DFT results

1. GaAlN2 (space group P3m1), +0.75% biaxial strain in the (0001) plane: PBE lowest zone-center optical phonon frequency (negative if imaginary) 184.5 cm⁻¹, mean electronic dielectric constant ε∞ 5.197, long-wavelength refractive index n∞ averaged over polarisation directions 2.280, signed birefringence (nε − nω) 0.031; vs experiment: Al0.5Ga0.5N (alloy, P63mc): electronic permittivity = 4.4 (film, in the basal plane, infrared ellipsometry)
2. Ti2N (space group R-3m): PBE lowest zone-center optical phonon frequency (negative if imaginary) 222.2 cm⁻¹
3. CuPt-ordered In2PAs (space group R3m), +2% biaxial strain in the (0001) plane, other dimensions held: PBEsol lowest zone-center optical phonon frequency (negative if imaginary) 48.19 cm⁻¹
4. MgSc2GeO6 (space group P2_1/c): rigid-ion Morse (force field) lowest zone-center optical phonon frequency (negative if imaginary) 77.18 cm⁻¹
5. Heusler Ni2MnGe (space group Fm-3m): CHGNet 0.3.0 (machine-learned potential) lowest zone-center optical phonon frequency (negative if imaginary) 14.97 cm⁻¹
6. SrHfO3 (space group P4/mbm), -4.5% equibiaxial strain in (110): PBEsol lowest zone-center optical phonon frequency (negative if imaginary) -155.4 cm⁻¹
7. Al3PAs2 (space group Imm2): GFN1-xTB (tight binding) lowest zone-center optical phonon frequency (negative if imaginary) 67.69 cm⁻¹
8. InCu3O2 (space group R-3m), at 5 GPa: PET-OMAD-S (machine-learned potential) lowest zone-center optical phonon frequency (negative if imaginary) 74.28 cm⁻¹
9. CoNiGe4 (space group R-3m): PET-OMat-S (machine-learned potential) lowest zone-center optical phonon frequency (negative if imaginary) 74.42 cm⁻¹
10. InGaTe2, nanosheet: PBE+D3 lowest zone-center optical phonon frequency (negative if imaginary) 37.34 cm⁻¹
11. NaLiC2 (space group Imm2), +3% biaxial strain in the (010) plane: PET-OMAD-S (machine-learned potential) lowest zone-center optical phonon frequency (negative if imaginary) 153.2 cm⁻¹
12. ZnCdGaIn3O8 (space group R3m): r2SCAN+D3(BJ) lowest zone-center optical phonon frequency (negative if imaginary) 84.49 cm⁻¹
13. L12 AlFe3 (space group Pm-3m): r2SCAN lowest zone-center optical phonon frequency (negative if imaginary) 244.8 cm⁻¹
14. HfV2C2Si (space group P3m1): MACE-MPA-0 (machine-learned potential) lowest zone-center optical phonon frequency (negative if imaginary) 102.7 cm⁻¹
15. Ca2HfZrO6 (space group P4/mmm): PBE lowest zone-center optical phonon frequency (negative if imaginary) -165.0 cm⁻¹
16. PtS2 (space group P-3m1), under uniaxial strain of +1% in the [1-100] direction: GFN1-xTB (tight binding) lowest zone-center optical phonon frequency (negative if imaginary) 188.0 cm⁻¹